Mg4CePtAg2 (#166) (uniaxial strain ε = -1% along [11-20]) was studied in DFT (PBEsol), where its computed electronic band gap equals 0.00 eV. Ga4AsPN2 (#111) was studied in vdW-DF-cx, where its computed electronic band gap equals 0.00 eV. Within DFT (PBEsol), Mn3Co3Ga2N2 (Pmmm) is found to have a computed electronic band gap of 0.00 eV. Within HSEsol, Sn3SSe5 (#156) (uniaxial strain ε = -4.5% along [0001]) is found to have a computed electronic band gap of 0.77 eV. Experiment gives unstrained Sn3SSe5 (alloy, P-3m1) an optical gap of 1.41 eV (300 K, piezoreflectance). CoCuSi2 (Pmc21) (+1% biaxial strain in the (001) plane) was studied in WC, where its computed electronic band gap equals 0.00 eV. Within mBJ, Zn2Ga3AlO8 (R-3m) is found to have a computed electronic band gap of 4.84 eV. InAlO3 (#194) was studied in r2SCANh, where its computed electronic band gap equals 3.61 eV. Within HSE03, TlGa2P3 (#119) (constrained to the TlIn2P3 lattice) is found to have a computed electronic band gap of 0.00 eV. Within r2SCAN meta-GGA, OsFe2Pt (#123) is found to have a computed electronic band gap of 0.00 eV. Within HSE06 hybrid DFT, In3GaSe3S (P3m1) (+1% biaxial strain in the (0001) plane, other dimensions held) is found to have a computed electronic band gap of 1.08 eV. Within DFT (PBE), Tl3SbO3 (#160) is found to have a computed electronic band gap of 1.25 eV. GeSi7C7Sn (#156) (uniaxial strain ε = +1% along [0001]) was studied in DFT (PBE), where its computed electronic band gap equals 0.00 eV. Within HSE06@PBE, CdZn3Se4 (Pmm2) (+3.6% biaxial strain in the (100) plane, other dimensions held) is found to have a computed electronic band gap of 1.38 eV. As measured, CdZn3Se4 (alloy, F-43m) has a band gap of 2.46 eV (film, 15 K, photoluminescence). Al4NSb3 (Cmmm) was studied in DFT (PBEsol) (remark: doubtful: it relaxed to a cell whose proportions differ from the given one's by over 8%), where its computed electronic band gap equals 0.00 eV. Si2GeO6 (#21) (under 20 GPa) was studied in HSE06@PBE, where its computed electronic band gap equals 4.83 eV. Within DFT (PBE), CaMnSSe (#8) (uniaxial strain ε = -1.6% along [100]) is found to have a computed electronic band gap of 0.84 eV.